Computed values

r²SCAN predicts that a 2D sheet of hexagonal CdH₂O₂ (layer number N = 1) has a calculated smallest valence-to-conduction band gap at the same k-point of 2.883 eV.

HSE06@PBE gives the (010) surface plane of GeO₄Sn (space group P2₁2₁2, #18) (thickness t = 10.2 Å) a calculated smallest valence-to-conduction band gap at the same k-point of 2.976 eV.

rev-vdW-DF2 predicts that a 2D sheet of CGe (space group P6₃/mmc, #194) (3-layer) has a calculated smallest valence-to-conduction band gap at the same k-point of 0.774 eV.

Experimentally, bulk C (diamond, Fd-3m) has a smallest direct gap of 7.3 eV. HSE03 predicts that the (111) surface of C (space group Fd-3m) (8.2 Å film, hydrogen-capped) has a calculated smallest valence-to-conduction band gap at the same k-point of 3.394 eV.

r2SCAN+rVV10 predicts that a sheet of rucklidgeite (PbBi2Te4) (space group R-3m) (1 layer) has a calculated smallest valence-to-conduction band gap at the same k-point of 1.520 eV.

HSE06@PBE predicts that the (112̄0) surface plane of Cd₂Te₃Zn (space group P3m1, #156) (thickness t = 9.2 Å) has a calculated smallest valence-to-conduction band gap at the same k-point of 2.128 eV.

Experimentally, bulk Al2O3 (α (corundum), R-3c) has a band gap of 9.0 eV (approximate value). GGA-PBE predicts that the (100) surface of θ-Al2O3 (space group C2/m) (5.7 Å film) has a calculated smallest valence-to-conduction band gap at the same k-point of 4.412 eV.

When bulk Ge2SSe (alloy, Pnma) is measured, the smallest direct gap is 1.38 eV (polarised absorption and photoreflectance). vdW-DF-cx predicts that a sheet of Ge2SSe (space group P21/m) (1 layer) has a calculated smallest valence-to-conduction band gap at the same k-point of 1.317 eV.

r2SCAN+rVV10 predicts that a slab cut parallel to the (010) plane of BaS₂Sn (thickness ~12 Å, Pb replacing the outermost Ba atoms) has a calculated smallest valence-to-conduction band gap at the same k-point of 2.104 eV.

HSE predicts that the (110) surface plane of zincblende GeSi (4.0 Å film with H-terminated surfaces) has a calculated smallest valence-to-conduction band gap at the same k-point of 2.967 eV.

GGA-PBE gives the (10-10) surface of HgZnSe2 (space group P63mc) (3.7 Å film) a calculated smallest valence-to-conduction band gap at the same k-point of 1.097 eV.

HSE06@PBE gives a sheet of BiSbSeTe2 (space group C2/m) (3 layers) a calculated smallest valence-to-conduction band gap at the same k-point of 0.526 eV.

rev-vdW-DF2 gives BiSbSnTe₄ (space group C2/m, #12) a calculated smallest valence-to-conduction band gap at the same k-point of 0.179 eV.

Experimentally, bulk BaS (NaCl type, Fm-3m) has a smallest direct gap of 3.94 eV (single crystal, 2 K, direct gap at X point). PBE+D3(BJ) gives the (110) surface plane of rocksalt BaS (space group Fm3̄m, #225) (thickness t = 6.8 Å) a calculated smallest valence-to-conduction band gap at the same k-point of 1.104 eV.

GLLB-SC gives BrSbSr (space group Fdd2, #43) a calculated smallest valence-to-conduction band gap at the same k-point of 0.790 eV.

As measured, bulk LiNbO3 (R3c) has a smallest direct gap of 3.9 eV (single crystal, 298 K, direct transition). HSE06@PBE predicts that the (112̄0) surface plane of ferroelectric LiNbO₃ (space group R3c, #161) (thickness t = 5.2 Å) has a calculated smallest valence-to-conduction band gap at the same k-point of 5.304 eV.